{"compound": "TiAl intermetallic", "space_group": "Pnma, No. 62", "method": "PET-OMAD-S (machine-learned potential)", "volume [Å3/atom]": 15.9}
{"compound": "iron tantalum oxide FeTaO4", "space_group": "P2/c, No. 13", "method": "r2SCAN", "volume [Å3/atom]": 10.9}
{"compound": "cubic ZrN", "system": "uniaxial strain ∥ [001]: +0.75%", "expt.": "unstrained ZrN (Fm-3m): volume = 11.99 Å³/atom (diffraction)", "method": "revPBE", "volume [Å3/atom]": 12.3}
{"compound": "ordered PbGe0.5Si0.5", "space_group": "R3m, No. 160", "method": "PBE", "volume [Å3/atom]": 32.0}